Within a Pourbaix diagram (r2SCAN, with tabulated energies of ions and oxides), Ni7PdSi8 (P-1) (pH: 7) is found to have a driving force to decompose in water at pH 7 and 0 V of 1.58 eV per atom, a share of its atoms other than O and H that dissolve or leave as gas at pH 7 and 0 V of 50 % and a volume of the solids with oxygen that it turns into at pH 7 and 0 V, over its own of 0.0.

Within a Pourbaix diagram (r2SCAN, with tabulated energies of ions and oxides), Zr$_5$Sn$_3$C (P6$_3$/mcm) (pH: 7) is found to have a driving force to decompose in water at pH 7 and 0 V of 2.71 eV per atom, a share of its atoms other than O and H that dissolve or leave as gas at pH 7 and 0 V of 11 % and a volume of the solids with oxygen that it turns into at pH 7 and 0 V, over its own of 1.6.

Within a Pourbaix diagram (r2SCAN, with tabulated energies of ions and oxides), YTa$_3$N$_6$ (P2$_1$/m) (pH: 7) is found to have a driving force to decompose in water at pH 7 and 0 V of 1.15 eV per atom, a share of its atoms other than O and H that dissolve or leave as gas at pH 7 and 0 V of 60 % and a volume of the solids with oxygen that it turns into at pH 7 and 0 V, over its own of 1.4.

Within a Pourbaix diagram (r2SCAN, with tabulated energies of ions and oxides), ThCr2Si2-type LaCo$_2$Si$_2$ (pH: 7) is found to have a driving force to decompose in water at pH 7 and 0 V of 2.26 eV per atom, a share of its atoms other than O and H that dissolve or leave as gas at pH 7 and 0 V of 100 % and a volume of the solids with oxygen that it turns into at pH 7 and 0 V, over its own of 0.0.